Task: estimate the r2SCAN meta-GGA result for La3Zn8Al3 (Immm).
Answer: calculated band gap 0.00 eV

Task: estimate the r2SCAN+rVV10 result for Sr8P5I (I-4).
Answer: calculated band gap 1.99 eV

Task: estimate the r2SCAN meta-GGA result for Hf6In5Sb (Cmmm).
Answer: calculated band gap 0.00 eV

Task: estimate the HSE06 hybrid DFT result for orthorhombic Pu4C2Cl5 (Immm, no. 71).
Answer: calculated band gap 0.00 eV

Q: What does HSE06 hybrid DFT give for orthorhombic C5H5NO2 (P2_12_12_1, no. 19)?
A: The calculated band gap is 4.72 eV.

Task: estimate the HSE06 hybrid DFT result for trigonal NbUPbO6 (P-31c, no. 163).
Answer: calculated band gap 3.05 eV

Q: What does HSE06 hybrid DFT give for monoclinic Y2RaF8 (C2/m, no. 12)?
A: The calculated band gap is 9.37 eV.

Task: estimate the HSE06 hybrid DFT result for monoclinic Cu3YBa6O11 (Cm, no. 8).
Answer: calculated band gap 1.44 eV

Q: What does HSE06 hybrid DFT give for monoclinic C2H5N3OS (P2_1/c, no. 14)?
A: The calculated band gap is 4.87 eV.

Q: What does r2SCAN meta-GGA give for Ca4ZrTa3N8 (R-3m)?
A: The calculated band gap is 0.00 eV.

Q: What does r2SCAN+rVV10 give for monoclinic ScCu2Te3 (C2/m, no. 12)?
A: The calculated band gap is 0.00 eV.

Task: estimate the HSE06 hybrid DFT result for tetragonal ordered Ba0.25Sr0.75S (P4/mmm, no. 123).
Answer: calculated band gap 3.27 eV

Q: What does r2SCAN meta-GGA give for tetragonal BiNbTi2 (P4/mmm, no. 123)?
A: The calculated band gap is 0.00 eV.

Q: What does r2SCAN meta-GGA give for triclinic Ba4Al3TiO20P4F4 (P-1, no. 2)?
A: The calculated band gap is 0.00 eV.

Task: estimate the HSE06 hybrid DFT result for CoSc2IrO8 (Cmmm).
Answer: calculated band gap 0.30 eV

Q: What does r2SCAN meta-GGA give for hexagonal Rh3LaSi2 (P6/mmm, no. 191)?
A: The calculated band gap is 0.00 eV.
Experiment gives Rh3LaSi2 (Imma) a band gap of 0 eV (a metal, no gap).

Task: estimate the HSE06 hybrid DFT result for orthorhombic K2FeCl5·H2O (Pnma, no. 62).
Answer: calculated band gap 3.20 eV

Task: estimate the r2SCAN meta-GGA result for rhombohedral Rh3NiCa2 (R-3m, no. 166).
Answer: calculated band gap 0.00 eV

Q: What does HSE06 hybrid DFT give for CsCuIrS3 (P21/m)?
A: The calculated band gap is 0.00 eV.

Q: What does r2SCAN+rVV10 give for rhombohedral InAg2TlBr6 (R3, no. 146)?
A: The calculated band gap is 1.92 eV.

Q: What does r2SCAN+rVV10 give for monoclinic PdSr3Ba (Pc, no. 7)?
A: The calculated band gap is 0.00 eV.

Q: What does HSE06 hybrid DFT give for orthorhombic InScNiTe3 (Cmcm, no. 63)?
A: The calculated band gap is 0.00 eV.

Task: estimate the r2SCAN+rVV10 result for monoclinic AuBa6I3Br2 (C2/m, no. 12).
Answer: calculated band gap 0.00 eV

Q: What does r2SCAN+rVV10 give for trigonal Cs6Po2O (P-3m1, no. 164)?
A: The calculated band gap is 1.85 eV.